Benchmark for LiCu2BP2O8(OH)2 (C2/c)

### Volume
| source | value | notes |
|---|---|---|
| r²SCAN | 9.67 Å³/atom | calculated |
| r2SCAN+U | 9.65 Å³/atom | calculated |
| lab | 9.64 Å³/atom | 296 K, diffraction |